First-principles data

marcasite-type RuP2 (Pnnm) was studied in MACE-MPA-0 (machine-learned potential), where its volume equals 15 Å³/atom. In experiments on RuP2 (Pnnm), the volume is 14.42 Å³/atom (diffraction).

Within DFT (PBE), Re3 W1 (P4/mmm) (remark: doubtful) is found to have a mean Fermi velocity ⟨v_F⟩ of 6.240 10⁵ m/s.

Within DFT (PBE), B1 O4 V1 (I4̄) is found to have an electron band mass of 2.69 m₀.

Within DFT (PBEsol), B2 MgSc (starting from the Pmma phase) is found to have a heat of formation of 0.0 eV per atom.

Ag3 Cu3 Sb2 (Pmm2) was studied in DFT-LDA, where its volume equals 16 Å³/atom.

Within r²SCAN+D3(BJ)-ATM, ordered Si₀.₅Sn₀.₅ (P6₃/mmc) is found to have a volume of 22 Å³/atom.

Within PET-OMat-S (machine-learned potential), ordered HfGe₀.₅Sn₀.₅ (R3m) is found to have a B_0 of 84 GPa.

A two-dimensional crystal of molybdenum(IV) telluride (MoTe₂) (uniaxial ΔL/L_0 = -1.6% along the in-plane direction orthogonal to a shortest lattice vector) was studied in DFT-LDA, where its electron affinity (EA) equals 3.9 eV.

IrO2 (Pa-3) (+2% biaxial strain in the (111) plane, other dimensions held) was studied in PET-OMat-S (machine-learned potential), where its lowest optical phonon frequency at Γ (imaginary shown as negative) equals 173.5 cm^-1.

O10 Ta3 V1 (Amm2) was studied in PET-OMat-S (machine-learned potential) (remark: without LO-TO splitting), where its maximum zone-center phonon frequency (no LO-TO splitting) equals 1004 cm^-1.

Mo1 S1 Se1 (P3̄m1) was studied in GFN1-xTB (tight binding) (remark: doubtful: it relaxed to a cell whose proportions differ from the given one's by over 8%), where its isotropic shear modulus μ (Hill approximation) equals 22.69 GPa, its Young's modulus E in the Hill approximation equals 58.75 GPa, its elastic constant C11 equals 135.8 GPa, its elastic constant C12 equals 35.77 GPa and its elastic constant C13 equals 10.56 GPa.

Within r2SCAN meta-GGA, Co1 O3 Zn1 (R3̄) (uniaxial strain ε = +1% along [0001]) is found to have a magnetization M of 0.2 μB per atom.

Within PBE+D3(BJ), W2Mo2SSe7 (P3m1) is found to have a volume of 19 Å³/atom.

Nb1 O6 P1 Pb2 (Pmm2) was studied in DFT (PBEsol), where its heat of formation equals -1.8 eV per atom.

Within MACE-MPA-0 (machine-learned potential), Sr1 Tl1 (Pm3̄m) (constrained to the SrHg lattice) (remark: without LO-TO splitting) is found to have a maximum zone-center phonon frequency (no LO-TO splitting) of 92 cm^-1.

Br4 Ca1 Cd1 (C2/m) was studied in PBEsol+D3 (remark: doubtful), where its hole conductivity effective mass (directional harmonic mean) equals 1.273 m₀.

Within DFT-LDA, Mg4 O8 Si1 Sn1 (P3m1) is found to have an electron band mass of 0.42 m₀.

In8 S1 Se6 Te1 (R3m) ((0001) plane strained biaxially by -3%, remaining dimensions unchanged) was studied in HSE06@PBE, where its calculated minimum direct band gap equals 1.365 eV.

Within DFT (PBE), FeSi-type RuSi (P213) is found to have an a-axis lattice constant of 4.735 Å, a crystallographic density D_x of 8.081 g/cc, an average nearest-neighbor distance of 2.393 Å and a min. NN distance for Ru of 2.393 Å. In the lab, RuSi (P213) shows a = 4.7 Å (cubic, T^4) and a density of 8.3 g/cm³ (cubic, T^4).

ordered NbAs₀.₂₅P₀.₇₅ (C2) was studied in PET-OMAD-S (machine-learned potential), where its volume equals 16 Å³/atom.

Within rev-vdW-DF2, Bi2 Pt2 Te5 (P3̄m1) is found to have a volume of 28 Å³/atom.

Al1 B2 N3 (Fmm2) (pressurized to 1 GPa) was studied in GW (G0W0 from PBE), where its calculated energy band gap equals 4.2 eV.

Within DFT (PBEsol), hexagonal Y2O2S (P-3m1) is found to have a lowest optical phonon frequency at Γ (imaginary shown as negative) of 140.7 cm^-1, an ε_∞ (isotropic average) of 5.234, a polarization-averaged long-wavelength refractive index of 2.288 and an optical anisotropy Δn (n_e − n_o) of -0.022. Experimentally, it has a refractive index of 2.15.

B2NP (P3m1) was studied in r²SCAN+D3(BJ), where its near-Fermi-level density of states (DOS, window half-width ≈ 0.4 eV) equals 0.229 states/eV per atom.

Within WC, Ag1 Cu2 Pd3 Sn2 (Pm) (-0.8% biaxial strain parallel to (001)) is found to have a volume of 16 Å³/atom.

Within GLLB-SC, Mg1 O4 Si1 Zn1 (C2/m) (uniaxial strain ε = -2% along [010]) is found to have an electron band mass of 0.43 m₀.

Within r2SCAN meta-GGA, Ge1 Si5 (I4̄m2) (remark: without LO-TO splitting) is found to have a maximum zone-center phonon frequency (no LO-TO splitting) of 504 cm^-1.

Within DFT (PBEsol), Co1 Mn1 (R3̄m) (remark: doubtful) is found to have a volume of 10 Å³/atom.

Ge6 Si5 Sn1 (P3m1) was studied in HSEsol (remark: doubtful: the step to a band edge, which was taken from another method's bands, may not hold here), where its calculated energy band gap equals 0.4 eV.

Within SevenNet-l3i5 (machine-learned potential), ordered Sn₀.₅Si₀.₅O₂ (P2) is found to have an isotropic shear modulus μ (Hill approximation) of 17.48 GPa, a Young's modulus E in the Hill approximation of 41.94 GPa, an isotropic Poisson ratio (VRH) of 0.200, a polycrystalline P-wave velocity of 3.560 km s⁻¹, a transverse wave speed c_T in a polycrystalline solid of 2.180 km s⁻¹ and a Debye temperature from elastic constants of 285.2 K.

Within DFT (PBEsol), LaFe2 (Fd-3m) (no spin) (remark: doubtful) is found to have an energy relative to the ferromagnetically initialized state of 280.0 meV per Fe atom.

Hf1 O9 Pb3 Ti2 (P3̄m1) was studied in r2SCAN meta-GGA, where its electron band mass equals 0.74 m₀.